Calculated properties

cesium strontium chloride (No. 8), -0.75% axial strain in the [100] direction by optB88-vdW (remark: doubtful) => electron effective mass m* 0.40 mₑ
beryllium magnesium oxide BeMgO2 (No. 156) by AM05 => formation energy per atom -2.51 eV atom⁻¹
lithium sodium copper selenide LiNa2CuSe2 (No. 187) by PBEsol => ρ 3.874 g/cm3, average distance from each atom to its closest neighbor 2.627 Å, unit-cell parameter a 4.148 Å, lattice parameter c 7.894 Å, Na-site bond length averaged over the 14 nearest neighbours 3.224 Å
HgS3SeZn3 (No. 156) by PBEsol => electron effective mass m* 0.11 mₑ
lead zinc hydride PbZnH4 (No. 123) by MACE-MPA-0 (machine-learned potential) (remark: doubtful: it relaxed to a cell whose proportions differ from the given one's by over 8%) => formation energy per atom 0.46 eV atom⁻¹
CsBr (Fm-3m), on the lattice of CsCl by r2SCAN (remark: doubtful) => directionally averaged hole effective mass (harmonic mean) 1.525 mₑ
thallium indium phosphide TlInP2 (No. 160), under biaxial strain of +1% in the (11-20) plane by PBE (remark: without LO-TO splitting) => ω_max(Γ) 291 cm⁻¹
corundum vanadium sesquioxide (No. 167), +2.4% axial strain in the [0001] direction by PBEsol => unit-cell parameter a 4.731 Å, lattice parameter c 14.57 Å, ρ 5.287 g/cm3, average distance from each atom to its closest neighbor 1.955 Å, shortest O nearest-neighbour distance 1.955 Å, longest O–neighbour distance in the first coordination sphere 2.015 Å; vs observed: unstrained V2O3 (corundum, R-3c): a = 4.952, c = 14.003 Å (single crystal, metallic phase), density 4.87 g/cm³ (given as specific gravity)
zirconium titanium selenide ZrTiSe4 (No. 4) by PBE (remark: doubtful: the gap is so narrow that the bands may be crossed or inverted) => calculated minimum direct energy gap 0.380 eV
8H-zinc sulfide by PBE => electron effective mass m* 0.17 mₑ; vs observed: ZnS (phase not stated): electron mass 0.28 m_e (300 K)
FeNi5O6 (C2/m) by PBEsol (remark: not the ground state) => net magnetization 1.08 μB per atom
sodium manganese fluoride NaMnF4 (No. 14) by HSE06 => maximum atom-resolved spin moment 3.782 μ_B; vs observed: ordered moment 3.5 μB (for Mn, 4 K, neutron powder diffraction)
MgCdW2O6 (R3) by PET-MAD-S 1.6 (machine-learned potential) => atomic volume 11.3 Å3/atom
WTiV2O8 (C2/m), +3% uniaxial strain along [100] by PET-OMat-S (machine-learned potential) => E_strained − E_unstrained 4.227 meV per atom, uniaxial stress σ (positive in tension) 4.216 GPa
boron nitride, two-dimensional (2D) nanosheet, uniaxial ε = -1.2% along the shortest lattice translation by HSEsol (remark: doubtful: it includes the strain energy of another functional's geometry) => E_strained − E_unstrained -1.590 meV per atom
intermetallic NiCu2Al (No. 10) by PBE => formation energy per atom -0.24 eV atom⁻¹
tin zinc sulfide SnZnS2 (No. 99), at 2 GPa by r2SCAN+rVV10 (remark: doubtful) => DOS within ~0.4 eV of EF 0.160 states/eV per atom
titanium iridium nickel silicide Ti2IrNiSi2 (No. 11), +0.75% axial strain in the [001] direction by r2SCAN => atomic volume 13.8 Å3/atom
ZrO2 (P42/nmc), at 6 GPa by HSE06@PBE => calculated energy gap 6.09 eV; vs observed: ZrO2 (tetragonal, P42/nmc) at ambient pressure: band gap 5.8 eV
Li3PS2Se2 (Fmm2) by PBE => atomic volume 21.8 Å3/atom
CoGeNa2O4 (No. 31), +2% biaxial strain in (100), no Poisson relaxation by PBEsol => net magnetization 0.38 μB per atom
Ag3CdNiSe4 (P-43m), spins ferromagnetic by PBEsol (remark: doubtful: it includes the strain energy of another functional's geometry) => formation energy per atom 0.00 eV atom⁻¹
bismuth manganite (No. 146) by PBEsol (remark: not the ground state) => net magnetization 0.20 μB per atom; vs observed: BiMnO3 (monoclinic distorted perovskite, C2/c): saturation moment per atom 0.72 μB (ceramic, 5 K, magnetometry)
niobium titanium molybdenum sulfide NbTi2MoS8 (No. 187), +1.6% axial strain in the [11-20] direction by PBE+D3(BJ) => lattice parameter c 23.43 Å, ρ 4.117 g/cm3, average distance from each atom to its closest neighbor 2.423 Å, shortest Nb nearest-neighbour distance 2.452 Å, longest Nb–neighbour distance in the first coordination sphere 2.464 Å, average transverse strain -0.406 %
BaCaTi2O6 (Imm2), +1% biaxial strain in the (001) plane by rigid-ion Morse (force field) (remark: doubtful) => atomic volume 12.3 Å3/atom
nickel copper antimonide Ni3Cu3Sb2 (No. 25) by r2SCAN+rVV10 => DOS within ~0.2 eV of EF 0.499 states/eV per atom
hafnium cobalt platinum silicide Hf2CoPt3Si4 (No. 115), under biaxial strain of +4.5% in the (001) plane by LAK => net magnetization 0.15 μB per atom
strontium titanium tin oxide Sr2TiSnO6 (No. 87), +0.75% axial strain in the [001] direction by PBEsol (remark: doubtful) => directionally averaged hole effective mass (harmonic mean) 1.737 mₑ
greenockite (cadmium sulfide) by PBE+D4 (remark: without LO-TO splitting) => ω_max(Γ) 295 cm⁻¹; vs observed: CdS (F-43m): highest zone-centre phonon 246 cm⁻¹ (film, 4.1 nm, 100 K, in situ resonant Raman)
PtNiO4 (C2/m), -3% biaxial strain in the (100) plane by PBE+D3(BJ) => unit-cell parameter a 9.114 Å, lattice constant b 2.907 Å, lattice parameter c 5.013 Å, ρ 8.113 g/cm3, average distance from each atom to its closest neighbor 1.903 Å, shortest O nearest-neighbour distance 1.872 Å
mercury indium selenide (No. 39) by PBE => electron effective mass m* 0.08 mₑ
PbSnF2Br2 (P4mm), on the lattice of PbSnF2Cl2 by PBEsol => directionally averaged hole effective mass (harmonic mean) 1.417 mₑ